{"formula": "Sn3SiS8", "sg": "Pmmm", "xc": "r2SCAN", "remark": "doubtful: it includes the strain energy of another functional's geometry", "formation energy per atom [eV per atom]": -0.29}
{"formula": "Ge6Mn3Nb3Y", "sg": "P6mm", "xc": "vdW-DF-C09", "net magnetization [μB per atom]": 0.45}
{"formula": "brownmillerite Sr2In2O5", "sg": "Ima2", "xc": "r2SCAN", "computed bandgap [eV]": 1.37}
{"formula": "Li7AgO4", "sg": "P-43m", "case": "on the lattice of NaLi7O4", "xc": "PBE", "frequency of the lowest Γ-point optical mode (negative values denote imaginary frequencies) [cm-1]": -61.10, "one-third of the trace of the high-frequency dielectric tensor": 3.562, "long-wavelength index of refraction (isotropic average)": 1.887, "extraordinary minus ordinary refractive index": 0.000}
{"formula": "CMo", "sg": "P63/mmc", "case": "P = 10 GPa", "xc": "PBE", "atomic volume [Å³ per atom]": 10.2}
{"formula": "HfO8Si2Ti", "sg": "I-4m2", "xc": "revPBE", "remark": "doubtful: it includes the strain energy of another functional's geometry", "formation energy per atom [eV per atom]": -2.78}
{"formula": "ordered Ta1.5Nb1.5C2", "sg": "P3m1", "xc": "PET-OMAD-S (machine-learned potential)", "atomic volume [Å³ per atom]": 13.1}
{"formula": "Heusler Fe2MnSi", "case": "[111] axis strained uniaxially by +2%", "xc": "PBEsol", "atomic volume [Å³ per atom]": 10.6, "experiment": "unstrained Fe2MnSi (Fm-3m): volume 10.92 Å³/atom (diffraction)"}
{"formula": "HfSe2SnTe2", "case": "nanosheet, biaxial in-plane strain ε = +1.5%", "xc": "LDA", "density of states within about 0.2 eV of the Fermi energy [states/eV per atom]": 0.287}
{"formula": "C2HfTa", "sg": "P4/mmm", "xc": "MACE-MPA-0 (machine-learned potential)", "atomic volume [Å³ per atom]": 11.8}
{"formula": "B4FeNiW4", "sg": "C2/m", "case": "biaxially strained by -3% in the (100) plane", "xc": "PBEsol", "density of states within about 0.2 eV of the Fermi energy [states/eV per atom]": 0.375, "strain energy per atom [meV per atom]": 42.05, "average in-plane stress (tensile positive) [GPa]": -22.75}
{"formula": "MoO9W2", "sg": "P-3m1", "case": "biaxially strained by +2.4% in the (11-20) plane", "xc": "HSE06@PBE", "computed minimum vertical band gap [eV]": 2.148}
{"formula": "Al3As2Sb", "sg": "P3m1", "xc": "PET-MAD-S 1.6 (machine-learned potential)", "frequency of the lowest Γ-point optical mode (negative values denote imaginary frequencies) [cm-1]": 55.67}
{"formula": "MoSeTe", "sg": "P-6m2", "case": "+1.5% [11-20]/[0001] shear strain", "xc": "LDA+SOC", "computed bandgap [eV]": 0.35}
{"formula": "W", "sg": "Im-3m", "xc": "PBE", "atomic volume [Å³ per atom]": 16.1, "experiment": "volume 15.85 Å³/atom (298 K, diffraction)"}
{"formula": "Ti2TaNbRu4", "sg": "P4/mmm", "xc": "PET-OMAD-S (machine-learned potential)", "frequency of the lowest Γ-point optical mode (negative values denote imaginary frequencies) [cm-1]": 123.1}